Simulation summary

At the GW (G0W0@PBE) level, GeSc2Se2Te2 (Imm2) (remark: doubtful: the step to a band edge, which was taken from another method's bands, may not hold here) shows a calculated band gap Eg of 1.08 eV. According to DFT (r2SCAN), Sc3NbN4 (Pm-3m) (on the lattice of HfSc3N4) has a calculated band gap Eg of 0.00 eV. In the lab, ZnTe (F-43m) shows a band gap of 2.39 eV (2 K). According to hybrid DFT (HSE06), zinc blende ZnTe has a calculated band gap Eg of 1.98 eV. At the AM05 level, monoclinic Bi2RuFeO6 (C2/m) shows a calculated band gap Eg of 0.00 eV.